Computed values

| compound | symmetry | case | experimental value | functional | remark | result |
|---|---|---|---|---|---|---|
| AlBP2 | Cm | - | - | PET-OMAD-S (machine-learned potential) | - | volume 15.5 Å³ per atom |
| Sb2Se2Te | - | As replacing Te (As(Te)) in a sheet, 25% As | - | PBE+D3 | - | work function 5.41 eV |
| NiAs-type TiAs | - | (11-20)-oriented surface, 5.4 Å film | - | GGA-PBE | - | density of states within about 0.4 eV of the Fermi level 0.807 states/eV per atom |
| scrutinyite-type SnO2 | - | (100)-oriented surface, 4.8 Å film | SnO2 (P42/mnm): electron affinity = 4.8 eV | PBE+rVV10L | - | electron affinity 6.60 eV |
| β-Si3N4 | P63/m | - | Si3N4 (Fd-3m): band gap = 5.05 eV | r²SCAN | - | calculated smallest direct gap 5.108 eV |
| Ta2CSe | Imm2 | (010) surface, 6.4 Å film | - | GGA-PBEsol | - | density of states within about 0.2 eV of the Fermi level 0.400 states/eV per atom |
| In2ScAlO4 | P-3m1 | neutral In on the Sc site (In(Sc)), 32-atom cell, from the pure elements | - | r²SCAN | - | formation energy 5.48 eV |
| Si12C10SnGe | Amm2 | - | - | r²SCAN | - | formation energy -0.02 eV per atom |
| Sb4SeTe5 | C2/m | - | - | PBE+D3(BJ) | - | lattice constant a 7.327 Å; lattice constant b 4.230 Å; lattice constant c 19.86 Å |
| In2PBr | Pmn21 | isolated sheet, 1 layer | - | PBE+D3(BJ) | - | ionization potential 5.55 eV |
| MgZnSe2 | P63mc | (10-10)-oriented surface, 10.8 Å film | - | HSE06@PBE | - | electron affinity 3.79 eV |
| L12 ThRh3 | - | neutral Th on the Rh site (Th(Rh)), 32-atom cell | - | r²SCAN | - | mean outward shift of the defect site's first shell of neighbours 0.068 Å; largest shift of a host atom 0.215 Å |
| Bi2TiMoO8 | C2 | neutral Ti on the Bi site (Ti(Bi)) (site 2 of 2), 24-atom cell | - | GGA-PBE | - | calculated widest gap near the Fermi level 1.776 eV; calculated gap between filled and empty levels 0.034 eV |
| SnSi2CGe2 | Imm2 | (100)-oriented surface, 7.7 Å film | - | WC | doubtful: it includes the strain energy of another functional's geometry | surface energy 1.22 J/m² |
| CoCuFe4O8 | F-43m | - | - | PBE+U | doubtful: it includes the strain energy of another functional's geometry | energy of mixing from CuFe2O4 and CoFe2O4 in the I41/amd structure 3.428 meV/atom |
| SnPbZrTiO6 | R3m | - | - | MACE-MPA-0 (machine-learned potential) | doubtful: the cell and its end members may not have kept one structure | energy of mixing from Pb2ZrTiO6 and Sn2ZrTiO6 in the R3m structure -0.675 meV/atom |
| tetragonal ZrO2 | - | - | band gap = 5.8 eV (tetragonal) | B3LYP | - | calculated widest gap near the Fermi level 5.989 eV; calculated gap between filled and empty levels 5.989 eV |
| wurtzite ZnS | P63mc | (11-20) surface, 7.6 Å film | - | PET-MAD-S 1.6+D3(BJ) (machine-learned potential) | - | surface energy 0.65 J/m² |
| Ti3VC2N2 | R3m | S replacing C (S(C)) (next to 3 Ti and 3 V), 25% S | - | optB88-vdW | - | density of states within about 0.4 eV of the Fermi level 0.460 states/eV per atom |
| MgZn2Te3 | P3m1 | (11-20) surface, 4.4 Å film | - | LDA | - | electron affinity 3.36 eV |
| MnP-type NiSi | Pnma | (100)-oriented surface, 10.3 Å film | bulk NiSi (Pnma): band gap = 0 eV (metallic, no gap) | PW91 | - | calculated band gap 0.00 eV |
| KC | Immm | (100)-oriented surface, 7.0 Å film | - | HSE03 | - | ionization potential 4.56 eV |
| stishovite (SiO2) | P42/mnm | F substituting for O, under -3.6% of biaxial strain in the (001) plane, 1 in 16 | - | GGA-PBE | doubtful | net spin moment of the cell 0.342 μB; largest spin moment on one atom 0.029 μB |
| Ge2SiN4 | P21/m | C replacing N (C(N)) (site 1 of 4), 1 in 16 | - | HSE06@PBE | doubtful | calculated widest gap near the Fermi level 1.821 eV |